WC run on rhombohedral ScPt2In3 in R3m, no. 160 finished: average DOS within approximately ±0.2 eV of the Fermi level = 0.503 states/eV per atom
PBE+D3(BJ) run on Al3P2As in I-4m2 finished: G_VRH = 44.61 GPa, E_Hill = 113.6 GPa, elastic constant C11 = 152.2 GPa, elastic constant C12 = 34.72 GPa, elastic constant C13 = 63.33 GPa
LDA run on monoclinic Y3Sc2InN6 in Cm, no. 8 (remark: doubtful: it includes the strain energy of another functional's geometry) finished: E_form = -1.78 eV/atom
PBE run on cubic Li2NiIn in F-43m, no. 216 finished: E_form = -0.21 eV/atom
PET-OMat-S (machine-learned potential) run on WReS4 in P-6m2 (remark: doubtful: it includes the strain energy of another functional's geometry) finished: E_form = -0.54 eV/atom
PET-OMAD-S (machine-learned potential) run on LaOs4Sb12 in Im-3, at 6 GPa finished: average volume per atom = 22.4 Å3/atom
LDA run on tetragonal Ca2AlTaO6 in P4/mmm, no. 123 finished: E_form = -3.42 eV/atom
MACE-MPA-0 (machine-learned potential) run on tetragonal ordered Sn0.75Ge0.25Se in P4/mmm, no. 123 finished: average volume per atom = 26.4 Å3/atom
MACE-MPA-0 (machine-learned potential) run on orthorhombic ordered Nb0.5Ta0.5Si in Pmm2, no. 25, pressure: 2.5 GPa finished: average volume per atom = 15.4 Å3/atom
GFN1-xTB (tight binding) run on 3C-silicon carbide finished: calculated smallest direct gap = 3.830 eV; vs measured: smallest direct gap = 6.0 eV (3C, 298 K)
LDA run on orthorhombic MgCuO2 in Pmn2_1, no. 31 finished: net magnetic moment μ = 0.18 Bohr magnetons per atom
PBE0 run on monoclinic Zn2VAsO7 in C2/m, no. 12, ordered, space group C2/m, 100% unlike pairs finished: calculated electronic band gap = 4.86 eV
PBEsol run on AuCuAl4 in Cccm, -2.4% uniaxial strain along [100] finished: maximum first-shell bond length around copper = 2.654 angstrom, average transverse strain = 0.579 %
LDA run on AgTaO3 in Pm-3m, -1% biaxial strain in the (001) plane finished: electron effective mass m* = 0.33 mₑ
PBE0@PBE run on rhombohedral ordered Ga0.5Al1.5O3 in R-3, no. 148, uniaxial strain ∥ [0001]: -1.5% finished: calculated electronic band gap = 7.40 eV; vs measured: Ga0.5Al1.5O3 (alloy, R-3c): band gap = 7.88 eV (film, XPS energy-loss onset)
GFN1-xTB (tight binding) run on trigonal ordered Ge0.625Si0.375 in P3m1, no. 156, -2.4% [11-20] uniaxial strain, lateral dimensions fixed finished: ΔE vs. the undeformed cell = 5.913 meV per atom, σ_uniaxial (tensile > 0) = -3.395 GPa
LAK run on tetragonal Ag2InSn in P4/mmm, no. 123 finished: calculated electronic band gap = 0.00 eV
rVV10 run on trigonal GeGa4Te7 in P-3m1, no. 164 finished: softest optical mode frequency at q = 0 (negative if unstable) = -56.36 1/cm
PBE run on SnSi3 in P3m1, at 3 GPa finished: average volume per atom = 23.1 Å3/atom
SevenNet-l3i5 (machine-learned potential) run on cubic CoNiAl in F-43m, no. 216 finished: E_form = -0.10 eV/atom
PBEsol run on wurtzite GaP in P63mc, +1% biaxial strain in the (10-10) plane (remark: without LO-TO splitting) finished: maximum zone-center phonon frequency (no LO-TO splitting) = 357 1/cm; vs measured: unstrained GaP (zinc blende, F-43m): highest zone-centre phonon = 367 cm⁻¹ (Raman spectroscopy)
MACE-MPA-0 (machine-learned potential) run on tetragonal Pb2RuHfO6 in I4/m, no. 87 finished: softest optical mode frequency at q = 0 (negative if unstable) = -43.63 1/cm
PET-OMat-S (machine-learned potential) run on cubic Rb4WS4 in P-43m, no. 215 finished: bulk modulus B_0 = 10 GPa
PET-OMat-S (machine-learned potential) run on hexagonal Ru3Co in P-6m2, no. 187, +2% equibiaxial strain in (0001), other strain components zero finished: ΔE vs. the undeformed cell = 18.39 meV per atom, half-trace of the in-plane stress tensor (compression negative) = 10.78 GPa